* Ti3NbAl2C2 (P3m1): DFT-PBE lattice parameter a 3.069 Å, c-axis length 13.85 Å, density 4.624 g/cc, mean distance to the closest neighbouring atom 2.312 Å, shortest interatomic contact 2.103 Å
* tetragonal MoO2, H_i⁰ center, 24-atom host supercell, O-rich regime: DFT-PBE (remark: doubtful) defect formation enthalpy ΔHf 2.2 eV
* rhombohedral GeTe, In_Ge center, (0001)-oriented, in-plane biaxial strain of -1.5%, 1 of 16 sites doped: rSCAN calculated ε(lowest unoccupied) − ε(highest occupied) 0.000 eV
* MnMoO4 (P2/c, monoclinic), V_Mo⁰ center, supercell size: 24 atoms: r2SCAN+rVV10 (remark: not the ground state) total magnetization of the cell 14 μB, largest atomic spin magnetic moment 2.856 μB
* Bi4Se3Te3 (Cm, monoclinic), Se_Bi⁰ center (site 1 of 4), supercell size: 30 atoms: hybrid DFT (HSE06) (remark: doubtful: the run may have ended in a false, metastable or unconverged electronic or spin state) calculated max. energy gap near EF 0.296 eV, calculated ε(lowest unoccupied) − ε(highest occupied) 0.000 eV, total magnetization of the cell 0.000 μB, largest atomic spin magnetic moment 0.000 μB
* HfGeO4 (P2/c, monoclinic): DFT-PBE isotropic shear modulus μ (Hill approximation) 52.94 GPa, isotropic Young's modulus in the Voigt–Reuss–Hill (VRH) scheme 143.9 GPa, frequency of the highest optical mode at Γ in the computed cell 815.9 1/cm, isotropic Poisson ratio (VRH) 0.359, longitudinal wave velocity of the polycrystalline aggregate 5.873 km/s, transverse sound velocity vt of the polycrystalline aggregate 2.753 km/s
* MoCr2Si6 (C222), (001) surface, 6.4 Å film: DFT-PBE (remark: doubtful) mean distance to the closest neighbouring atom 2.476 Å, slab thickness between the outermost nuclei 4.485 Å, shortest interatomic contact 2.374 Å
* Ge3Si3N8 (Pm, monoclinic), V_N⁰ center (site 2 of 8), 28-atom supercell, referenced to the pure elements: DFT (r2SCAN) defect formation enthalpy ΔHf 3.7 eV
* Rb2CaH4, film, in (001) orientation,, approx. thickness 15 Å, Cl instead of the outermost H: DFT-PBEsol calculated energy gap 3.4 eV
* GeSb2Te4 (R3m), sheet, 1 layer: r2SCAN+rVV10 cleaving energy 0.3 J m⁻²
* SrLa2S2Se2 (Cc, monoclinic), P_S center (site 1 of 2), doped with 25% phosphorus: LAK (remark: doubtful) total magnetization of the cell 1 μB
* MgHgGeSe4 (C2, monoclinic): PET-OMat-S (machine-learned potential) mean atomic volume 28 Å³ per atom
* CsSc3Au2Te6 (C2/m), (110) surface, 4.0 Å film: optB88-vdW calculated energy gap 0.8 eV
* BaSrHf2O6 (I-42m, tetragonal): DFT-PBEsol lattice parameter a 5.790 Å, c-axis length 8.296 Å, density 8.095 g/cc, mean distance to the closest neighbouring atom 2.199 Å, average nearest-neighbor distance around Hf (CN = 6) 2.073 Å
* Zn2SeTe (P3m1), I substituting for Se (site 2 of 3), 1 in 9: DFT (r2SCAN) (remark: doubtful: it includes the strain energy of another functional's geometry) energy of substitution 1.8 eV
* pyrite-type MgTe2 (Pa-3), I substituting for Te, 1 in 16: DFT-PBE lattice parameter a 7.124 Å, doped-site bond distance d_avg, averaged over the 4 nearest neighbours 3.063 Å, volume change per atom 0.793 %
* InGaAl2P4 (010) (Cm, monoclinic), t_film = 3.9 Å: HSE06@PBE calculated minimum direct energy gap 2.942 eV
* Mg5Cd (P-62m): DFT-PBEsol bulk resistivity × MFP, basal plane 12.40 10⁻¹⁶ Ω m², ρ × λ parallel to the c axis 9.123 10⁻¹⁶ Ω m², mixing energy relative to Cd and Mg in the P63/mmc structure -48.10 meV per atom
* KBiTe2 (R-3m, rhombohedral), As_Te center, (0001)-oriented, in-plane biaxial strain of -0.8%, 1 of 14 sites doped: DFT (LDA) (remark: doubtful: it includes the strain energy of another functional's geometry) energy of substitution 1.8 eV
* Cu2Al3 (10-10) (P-3m1, trigonal), t_film = 7.2 Å: DFT (LDA) (remark: doubtful: it includes the strain energy of another functional's geometry) γ_surf 1.7 J m⁻²
* SnSb2Te4, nanosheet: DFT-PBEsol electron affinity (EA) 4.3 eV
* LaY3O6 (P3m1, trigonal), V_Y⁰ center (site 2 of 3), 30-atom supercell, referenced to the pure elements: DFT (r2SCAN) defect formation enthalpy ΔHf 14.1 eV
* MgMn3F8 (Immm, orthorhombic), O_i⁰ center, 24-atom supercell, referenced to the pure elements: DFT-PBEsol (remark: doubtful: it includes the strain energy of another functional's geometry) defect formation enthalpy ΔHf 0.0 eV
* Nb2ZrSnO8 (I-42m, tetragonal): DFT-PBEsol density 6.722 g/cc, mean distance to the closest neighbouring atom 2.066 Å, lattice parameter a 5.023 Å, c-axis length 10.26 Å, average nearest-neighbor distance around Zr (CN = 4) 2.068 Å, average nearest-neighbor distance around Sn (CN = 4) 2.157 Å
* MgZn5O6 (P31m): BLYP calculated energy gap 1.4 eV
* diamond cubic Si (Fd-3m, cubic): DFT (LDA) mean atomic volume 20 Å³ per atom [experiment: volume 20.02 Å³/atom (298 K, diffraction)]
* PdNiGeSi (Pmn21), (100) surface, 10.0 Å film: DFT-PBE vacuum work function 4.6 eV
* RbBiTe2 (P63/mmc, hexagonal), V_Bi⁰ center, 32-atom supercell, referenced to the pure elements: r2SCAN+D4 (remark: doubtful) defect formation enthalpy ΔHf 4.1 eV
* NiFe (P-6m2), (11-20) surface, 6.2 Å film: DFT-PBEsol net spin moment 1.7 Bohr magnetons per atom
* 1T-HfS2 (P-3m1): DFT-PBE direction-averaged hole mass mh (harmonic mean) 0.769 m0
* AlBN2 (P-4m2, tetragonal): PBE0@PBE calculated energy gap 5.1 eV
* BiFe2AlO6 (R3, rhombohedral), Ti_Bi center, substitution level 1/4: hybrid DFT (HSE06) calculated max. energy gap near EF 1.898 eV, calculated ε(lowest unoccupied) − ε(highest occupied) 0.220 eV, total magnetization of the cell 1 μB, largest atomic spin magnetic moment 3.958 μB